Calculated properties

With GGA-PBEsol, we obtain for hexagonal Al2FeSi (No. 194) a calculated band gap of 0.00 eV.

With HSE06, we obtain for tetragonal MgPb2SnTe4 (No. 99) a calculated band gap of 0.48 eV.

With GGA-PBEsol, we obtain for trigonal C3Si (No. 157) a polycrystalline shear modulus in the Voigt-Reuss-Hill approximation of 261.1 GPa, a modulus of elasticity (Hill average) of 604.5 GPa, a max. Γ phonon freq. (computed cell) of 1092 cm^-1, a ΔE_mix vs. P63/mmc Si and P63/mmc C of 270.6 meV per atom, a Voigt-Reuss-Hill Poisson ratio ν_VRH of 0.158 and a Vickers hardness HV from an empirical formula of 39.42 GPa.

Calculations on orthorhombic BaBi2S4 (No. 63) with HSE06 yield a calculated band gap of 1.50 eV.

With r²SCAN, we obtain for rhombohedral Pb5SSe2Te2 (No. 160) an E_form of -0.60 eV/atom.

Calculations on tetragonal barium orthogermanate (No. 139) (uniaxial strain ∥ [001]: -1%) with HISS yield a volume of 14.5 Å³ per atom.

Calculations on tetragonal rubidium lithium molybdate (No. 82) with r²SCAN yield an E_form of -2.31 eV/atom.

With GGA-PBEsol, we obtain for TiCu3In2 (P4/mmm) an E_form of 0.00 eV/atom.

Calculations on orthorhombic O6P2Pd (No. 53) (uniaxial strain ∥ [100]: +1.5%) with HSE06 yield a lattice constant a of 12.63 Å, a cell parameter along the b axis of 4.662 Å, a c of 4.347 Å, a crystallographic density Dx of 3.430 g/cm^3, an average nearest-neighbor distance of 1.570 Å and a shortest center-to-vertex distance in the O coordination polyhedron of 1.492 Å. Experiment gives O6P2Pd (Pmna) a = 12.472, b = 4.571, c = 4.233 Å (diffraction, on the paper's own axes).

With HSE06+D3(BJ), we obtain for rhombohedral BrH2Lu (No. 166) a me* of 0.56 m_e.

Calculations on chalcopyrite magnesium silicon phosphide with GGA-PBEsol yield a bulk modulus B0 of 76 GPa.

With TASK, we obtain for NaIrSe2 (P-3m1) a me* of 0.40 m_e.

Calculations on thortveitite-type Sc2Ge2O7 (C2/m) with r²SCAN yield a max. Γ phonon freq. (computed cell) of 1032 cm^-1.

Calculations on trigonal As2BiGd3 (No. 164) with MACE-MPA-0 (machine-learned potential) yield a volume of 27.7 Å³ per atom.

Calculations on IrCu3 (I4/mmm) with PET-MAD-S 1.6 (machine-learned potential) yield a volume of 12.3 Å³ per atom.

With HSEsol, we obtain for Ti2In (Cmcm) (-0.75% biaxial strain in the (001) plane) a volume of 17.5 Å³ per atom.

Calculations on rhombohedral HgMg3S4 (No. 160) with r²SCAN yield a total (electronic + ionic) dielectric constant of 8.7.

Calculations on triclinic CsH2N (No. 1) with PBEsol+SOC yield an E_form of -0.40 eV/atom. Experiment gives CsH2N (P4/nmm) a formation enthalpy of -118.4 kJ/mol (powder, 298.15 K, National Bureau of Standards selected thermochemical value).

Calculations on Rh2CuGa (Fm-3m) with RPA@r2SCAN yield an E_form of -0.39 eV/atom.

Calculations on tetragonal O2SbY2 (No. 139) (fixed Y2BiO2 cell) with optB88-vdW yield a density of states N(E) averaged over approximately EF ± 0.2 eV of 0.141 states/eV per atom.

Calculations on cubic F6GaSc (No. 225) with PET-MAD-S 1.6 (machine-learned potential) yield an E_form of -3.59 eV/atom.

Calculations on tetragonal barium selenate (No. 141) with GGA-PBEsol yield a lowest optical-branch frequency at the BZ center (negative for an imaginary mode) of 63.59 cm^-1.

Calculations on tetragonal Al2Ru (No. 139) (under uniaxial strain of -2.25% in the [110] direction, other dimensions fixed) with MACE-MPA-0 (machine-learned potential) yield a strain energy per atom of 7.662 meV per atom and a uniaxial stress (+ tensile, − compressive) of -8.216 GPa.

Calculations on tetragonal F4MgRbTl (No. 107) (fixed KMgTlF4 cell) with HSE06 yield a calculated band gap of 5.26 eV.

With LDA, we obtain for antiperovskite AlLa3N a density of states N(E) averaged over approximately EF ± 0.2 eV of 0.571 states/eV per atom.

Calculations on monoclinic Br3LiSn (No. 11) (+3.38% [100]/[010] shear strain) with r²SCAN yield a total (electronic + ionic) dielectric constant of 19.1.

With r2SCAN+D3(BJ), we obtain for W2S3Te (P3m1) (+2% uniaxial strain along [11-20], other dimensions held) a strain energy per atom of 5.258 meV per atom and a uniaxial stress (+ tensile, − compressive) of 4.190 GPa.

Calculations on ZnCd2Se3 (P3m1) (-2% uniaxial strain along [0001]) with PBEsol+U yield a calculated band gap of 0.67 eV. In experiments on unstrained ZnCd2Se3 (alloy, P63mc), the band gap is 1.99 eV (295 K, photoluminescence).

With r²SCAN, we obtain for rhombohedral Au2InSb (No. 166) a density of states N(E) averaged over approximately EF ± 0.2 eV of 0.434 states/eV per atom and a Fermi-surface average of vF of 11.14 10⁵ m/s.

Calculations on CaAg4Zn2 (I4/mmm) with MACE-MPA-0 (machine-learned potential) yield an E_form of -0.20 eV/atom.

Calculations on tetragonal NbSn2 (No. 139) with LDA yield a density of states N(E) averaged over approximately EF ± 0.2 eV of 0.398 states/eV per atom and a Fermi-surface average of vF of 5.733 10⁵ m/s.

With HSE06, we obtain for SrNi2Si2 (I4/mmm) an E_form of -0.52 eV/atom.